crystal; symmetry; system; functional; result; lab value
TiSiO4; #65; P = 10 GPa; DFT (r2SCAN); calculated E_g^dir 1.506 eV; -
RuAl2; Fddd; +1.5% uniaxial strain along [010], other dimensions held; HISS; "calculated E_g^dir 1.877 eV; strain energy 3.373 meV per atom; applied uniaxial stress (σ > 0 for tension) 5.243 GPa"; -
In2Ga2AlSb5; I-4m2; -; SCAN0; calculated E_g^dir 1.164 eV; -
LiBeP; #166; -; hybrid DFT (HSE06); calculated E_g^dir 2.955 eV; -
In2BiSbTe4; #10; -; HISS; calculated E_g^dir 0.197 eV; -
ScKTe2; #164; -; hybrid DFT (HSE06); calculated E_g^dir 2.064 eV; -
Ca3S2Se; #164; ε_biax = -3.6% in the (10-10) plane, all other strains zero; hybrid DFT (HSE06); calculated E_g^dir 3.724 eV; -
Fr2SnCl4; #139; -; HISS; "calculated E_g^dir 2.350 eV; m_h* (harmonic average over directions) 0.230 m0; polycrystalline shear modulus in the Voigt-Reuss-Hill approximation 7.22 GPa; VRH-averaged elastic modulus E 19.07 GPa; C11 39.13 GPa; C12 5.56 GPa"; -
c-BP; -; sheared by +1.5% between the [110] and [001] axes; hybrid DFT (HSE06); "calculated E_g^dir 4.147 eV; strain energy 1.619 meV per atom; shear stress τ 2.987 GPa"; BP (F-43m): smallest direct gap 4.25 eV (film, photo- and electroreflectance)
SbNO; #9; +1% biaxial strain parallel to (001); hybrid DFT (HSE06); "calculated E_g^dir 3.086 eV; strain energy 0.489 meV per atom; average in-plane stress (tensile positive) 0.392 GPa"; -
AgRhSe2; #166; in the NaRhSe2 lattice; DFT (r2SCAN); calculated E_g^dir 0.489 eV; -
InGa5Se5S; Cm; at 3 GPa; HSE06+D3(BJ); calculated E_g^dir 1.837 eV; -
AlB5N6; P3m1; -; DFT (PBEsol); calculated E_g^dir 4.458 eV; -
Ag2PdF3Br; Amm2; -; hybrid DFT (HSE06); calculated E_g^dir 2.180 eV; -
CsCdInBr2Cl4; #5; -; hybrid DFT (HSE06); calculated E_g^dir 4.543 eV; -
γ-InSe; -; [1-100] axis strained uniaxially by -1%; HSE06+D3; "calculated E_g^dir 1.296 eV; strain energy 0.597 meV per atom; applied uniaxial stress (σ > 0 for tension) -0.628 GPa"; unstrained InSe (rhombohedral, R3m): smallest direct gap 1.35 eV
Pb4Ta2O9; #176; -; r2SCANh+SOC; calculated E_g^dir 3.494 eV; -
ordered ZnS0.5Te0.5; #115; [001] axis strained uniaxially by +0.8%; MN12-L; calculated E_g^dir 1.192 eV; -
HgSiN2; I-42d; on the lattice of CdSiN2; DD-RSH-CAM; calculated E_g^dir 2.840 eV; -
epsilon-In2S3; -; -1% biaxial strain parallel to (11-20); r2SCANh; calculated E_g^dir 1.912 eV; unstrained In2S3 (β, I41/amd): smallest direct gap 2.03 eV (300 K, optical)
RbScTe2; #166; -; DD-RSH-CAM+SOC; calculated E_g^dir 2.339 eV; -
BeHg3S4; #121; -; mBJ; calculated E_g^dir 1.501 eV; -
BaSnSSe; #25; in the SrSnSSe lattice; hybrid DFT (HSE06); calculated E_g^dir 0.421 eV; -
Sr2AlGeP; #11; -; r2SCAN0; calculated E_g^dir 1.158 eV; -